DFT results

Compound; Space group; System; experiment; Theory; Remark; Result
tetragonal CaSc2In4; I4/mmm; -; -; r²SCAN+rVV10; -; energy of formation -0.54 eV per atom
trigonal SnSeO; P3m1; -; -; HSE06+D3(BJ); -; density of states within about 0.4 eV of the Fermi level 0.103 states/eV per atom
orthorhombic Ti2Rh2Co2ZnAl; Imma; -; -; HSE03; -; density of states within about 0.4 eV of the Fermi level 0.456 states/eV per atom
rhombohedral Ge3ZnS4; R-3m; -; -; HSE06; -; calculated band gap 0.39 eV
PtZrSnSe6; P312; -; -; r²SCAN+rVV10; -; energy of formation -0.74 eV per atom
monoclinic BaLaFeTaO6; Cm; constrained to the BaLaFeBiO6 lattice; -; HSE06; -; net moment 0.40 μB per atom
rhombohedral Pb2CdSnTe4; R3m; under an applied pressure of 1.5 GPa; -; HSE06; -; calculated band gap 0.45 eV
tetragonal UNiGa5; P4/mmm; -; band gap 0 eV (a metal, no gap); HSEsol; not the ground state; calculated band gap 0.00 eV